Benchmark for Yb5Ag3 (I4/mcm)

Volume. Calculations give 27.21 Å³/atom with DFT-r2SCAN. Experiment gives 29.33 Å³/atom (diffraction).

Density. Calculations give 9.07 g/cm³ with DFT-r2SCAN. In the lab it is 8.41 g/cm³ (Cr5B3 type, X-ray density, X-ray diffraction).